First-principles data

Task: estimate the MACE-MPA-0 (machine-learned potential) result for HfSi (Cmmm).
Answer: lowest optical phonon at the zone centre (negative if imaginary) 29.89 cm⁻¹

Q: What does PBE give for TaSi3C4 (P3m1)?
A: The density of states within about 0.2 eV of the Fermi level is 0.335 states/eV per atom.

Task: estimate the PW91 result for Sr2HfSnO6 (I4/m).
Answer: energy of formation -2.88 eV per atom

Q: What does r²SCAN give for AuCu5Sn4Bi2 (Cm)?
A: The lattice constant a is 22.36 Å, the lattice constant b is 4.247 Å, the lattice constant c is 5.140 Å, the density is 9.578 g/cm³, the mean distance to the nearest neighbour is 2.643 Å and the β of the conventional cell is 90.37 °.

Q: What does PBE give for a sheet of VS2?
A: The largest spin moment on one atom is 0.899 μB.

Task: estimate the PET-OMAD-S (machine-learned potential) result for TiSiC2 (P63mc) (remark: without LO-TO splitting).
Answer: top optical phonon 786 cm⁻¹

Q: What does PBEsol give for LiH (Fm-3m)?
A: The mean electronic relative permittivity is 4.716.
Measurements on it find an electronic permittivity of 3.6 (table mostly at 300 K).

Task: estimate the PBE result for thortveitite-type Mn2V2O7 (uniaxial [010] strain of +1.2%).
Answer: largest spin moment on one atom 4.131 μB, energy relative to the unstrained cell 0.425 meV/atom and uniaxial stress, positive in tension 0.949 GPa
In the lab, unstrained Mn2V2O7 (alpha, triclinic, P-1) shows an ordered moment of 5.19 μB (single crystal, for Mn, 4 K, single-crystal neutron diffraction refinement).

Task: estimate the PBEsol result for ScZrVMn (Pmmm) (+6.75% [100]/[010] shear strain) (remark: not the ground state).
Answer: mean distance to the nearest neighbour 2.683 Å, shortest distance from Mn to its first shell of neighbours 2.683 Å and longest distance from Mn to its first shell of neighbours 2.861 Å

Q: What does PET-OMAD-S (machine-learned potential) give for HfSnS4 (C2/c)?
A: The bulk modulus is 38 GPa.

Task: estimate the r2SCAN+rVV10 result for TaMo3S5Se3 (P3m1) (under biaxial strain of +3% in the (0001) plane) (remark: doubtful).
Answer: largest spin moment on one atom 0.454 μB

Task: estimate the LDA result for CaZn2P2 (P-3m1) (under biaxial strain of -1% in the (0001) plane).
Answer: volume 17.8 Å³ per atom
When unstrained CaZn2P2 (P-3m1) is measured, the volume is 19.31 Å³/atom (diffraction).

Q: What does HSE06 give for HfSnO4 (Cmmm) (+3% biaxial strain in the (001) plane)?
A: The calculated smallest direct gap is 3.575 eV.

Task: estimate the PBEsol result for La2FeCoSi2 (P-4m2) (-2.25% biaxial strain in the (001) plane).
Answer: lattice constant a 3.894 Å, lattice constant c 7.414 Å, density 6.628 g/cm³, mean distance to the nearest neighbour 2.508 Å, shortest distance from Fe to its first shell of neighbours 2.263 Å and longest distance from Fe to its first shell of neighbours 2.263 Å

Task: estimate the LDA result for GaSb (Immm).
Answer: energy of formation 0.01 eV per atom
Experiment gives GaSb (ZnS type, F-43m) a formation enthalpy of -41.7 kJ/mol (298 K).

Q: What does MACE-MPA-0 (machine-learned potential) give for CrTaNb4N6 (P3m1)?
A: The elastic constant C44 is 34.79 GPa and the Poisson's ratio (Hill average) is 0.361.

Q: What does PBEsol give for Li2ZrN2 (P-3m1) (remark: without LO-TO splitting)?
A: The top optical phonon is 628 cm⁻¹.

Task: estimate the WC result for Hf3N4 (Fd-3m).
Answer: calculated smallest direct gap 0.989 eV
Experiment gives Hf3N4 (cubic (c-Hf3N4), I-43d) a band gap of 1.8 eV.

Q: What does LDA give for ordered Hf0.25Ti0.75Si (Pm) (Pm chemical order, 40% hetero-pairs)?
A: The density of states within about 0.4 eV of the Fermi level is 0.399 states/eV per atom.

Task: estimate the PET-OMAD-S (machine-learned potential) result for ordered Hf0.5Ti0.5Ge (Pmma).
Answer: lowest optical phonon at the zone centre (negative if imaginary) 45.20 cm⁻¹

Q: What does LDA give for Mo2S2SeTe (P3m1) (under biaxial strain of -1% in the (0001) plane)?
A: The volume is 18.8 Å³ per atom.

Q: What does r²SCAN give for Cu2MnO4 (Imma)?
A: The net moment is 0.67 μB per atom.

Task: estimate the PBEsol result for karelianite (V2O3) (remark: not the ground state).
Answer: net moment 0.00 μB per atom

Task: estimate the WC result for Li2AgPb (F-43m).
Answer: density of states within about 0.2 eV of the Fermi level 0.263 states/eV per atom and mean Fermi velocity 10.29 10⁵ m/s